| formula | symmetry | case | functional | remark | result | expt. |
|---|---|---|---|---|---|---|
| SnSi3C4 | Amm2 | - | GGA-PBE | - | a-axis lattice constant 3.222 Å; cell parameter along the b axis 6.463 Å; c lattice constant 9.143 Å; ρ_calc 4.379 g/cm³; mean distance to the closest neighbouring atom 1.928 Å; mean separation ⟨d⟩ between carbon and its 4 closest neighbors 1.980 Å | - |
| CdHgTe2 | P3m1 | (11-20)-oriented surface, slab thickness = 11.5 Å | PET-MAD-S 1.6 (machine-learned potential) | - | γ_surf 0.21 J/m2 | - |
| HfO2 | P-3m1 | - | LDA | - | mean atomic volume 13.4 A^3/atom | HfO2 (P21/c): volume 11.53 Å³/atom (diffraction) |
| InAlPSb | P3m1 | (11-20)-oriented surface, slab thickness = 8.6 Å | r²SCAN | - | ionization energy 5.36 eV | - |
| VCoSi | F-43m | - | GGA-PBE | - | electron effective mass m* 0.36 m₀ | - |
| Bi2O2Te | I4/mmm | (101) surface, 3.8 Å film | r²SCAN | - | ionization energy 4.70 eV | - |
| rutile CrO2 | P42/mnm | (100) surface, 8.9 Å film | GGA-PBE | - | γ_surf 0.90 J/m2 | - |
| Hf2TiVO8 | P2/m | neutral O vacancy (next to 2 Hf and 1 Ti), 24-atom cell | GGA-PBEsol | - | DOS within ~0.4 eV of EF 0.336 states/eV per atom; spin polarization P close to the Fermi level 86.24 %; total magnetic moment per cell 4 μ_B; maximum spin magnetic moment on a single atom 1.214 μ_B | - |
| ZnCl2 | R-3m | sheet, 1 layer | HSE06@PBE | - | ionization energy 8.89 eV | - |
| SiO2 | - | (0001) film, about 7 Å thick, with Se for the outermost O | HSE06@PBE | - | calculated smallest direct gap 3.482 eV | - |
| NaSbTe2 | R-3m | (11-20)-oriented surface, slab thickness = 8.7 Å | PBE0@PBE | - | electron affinity χ 3.21 eV | - |
| β-Ge3N4 | P63/m | (0001) surface, 7.7 Å film | LDA | - | electron affinity χ 5.43 eV | - |
| CsKAgSbCl6 | F-43m | - | PBEsol+D3 | - | heat of formation -1.63 eV atom⁻¹ | - |
| N-phase sodium niobate | - | (11-20)-oriented surface, slab thickness = 5.5 Å | GGA-PBEsol | - | mean distance to the closest neighbouring atom 1.970 Å; film thickness t from the outermost nuclear positions 4.345 Å; minimum interatomic distance 1.781 Å | - |
| yttrium orthoaluminate | R-3c | (11-20)-oriented surface, slab thickness = 5.3 Å | GGA-PBEsol | - | electron affinity χ 2.32 eV | - |
| Ru3Ir | Imm2 | (100)-oriented surface, slab thickness = 4.0 Å | GGA-PBE | - | work function Φ 4.68 eV | - |
| TiSi2O6 | C222 | point defect Ta_Ti, 1-in-4 replacement | RPBE | - | total magnetic moment per cell 1 μ_B; maximum spin magnetic moment on a single atom 0.822 μ_B | - |
| zinc tungstate | P2/c | (001)-oriented surface, slab thickness = 7.4 Å | LDA | doubtful: it includes the strain energy of another functional's geometry | γ_surf 1.61 J/m2 | - |
| Fe2SeTe | P-6m2 | - | WC | - | DOS within ~0.2 eV of EF 1.127 states/eV per atom; spin polarization P close to the Fermi level -41.05 %; maximum spin magnetic moment on a single atom 2.106 μ_B | - |
| MoO2Br2 | Cc | sheet, 1 layer | rev-vdW-DF2 | - | electron affinity χ 5.92 eV | - |
| W3MoSe4Te4 | P3m1 | neutral Se vacancy (site 1 of 4), 36-atom cell | HSE06@PBE | - | calculated largest Eg near the Fermi energy 0.663 eV; calculated HOMO-LUMO gap 0.663 eV | - |
| SrPbF4 | R-3m | (11-20)-oriented surface, slab thickness = 8.3 Å | RPBE+D3 | - | ionization energy 5.98 eV | - |
| Li2TaNbO6 | R3 | - | GGA-PBEsol | - | calculated band gap 3.37 eV | - |
| RhNiAl2 | P4/mmm | (110) surface, 8.3 Å film | GGA-PBEsol | - | γ_surf 1.85 J/m2 | - |
| HfZrN2Cl2 | R3m | two-dimensional structure, 2L | PBE+D3(BJ) | - | ionization energy 6.56 eV | - |
| SnSSe | P3m1 | two-dimensional structure, 2L | PET-MAD-S 1.6+D3(BJ) (machine-learned potential) | - | cleavage energy Ecl 0.31 J/m2 | - |
| Bi4Sb2Te9 | C2/m | - | r²SCAN+rVV10 | doubtful: it includes the strain energy of another functional's geometry | heat of formation -0.22 eV atom⁻¹ | - |
| CdZnS2 | R3m | (11-20)-oriented surface, slab thickness = 8.0 Å | WC | - | ionization energy 6.12 eV | - |
| Hf2Zr2NbN5 | R3m | point defect Ti_Zr (site 2 of 2), 16.7% Ti doping | r²SCAN+SOC | - | DOS within ~0.4 eV of EF 0.345 states/eV per atom | - |
| Pb4Sn4S4TeSe3 | I4/mmm | - | PET-OMAD-S (machine-learned potential) | - | bulk modulus B 51 GPa | - |
| Ga4Se3S | P3m1 | neutral point defect V_Se (site 1 of 3), calculated in a cell of 32 atoms | HSE06@PBE | - | calculated largest Eg near the Fermi energy 0.802 eV; calculated HOMO-LUMO gap 0.802 eV | - |
| CuBiSCl2 | Cmcm | point defect As_S, 1-in-6 replacement | PBE+D3 | doubtful: the moment doesn't fit the electron count, so bands are partly filled on this k-mesh | total magnetic moment per cell 0.509 μ_B; maximum spin magnetic moment on a single atom 0.108 μ_B | - |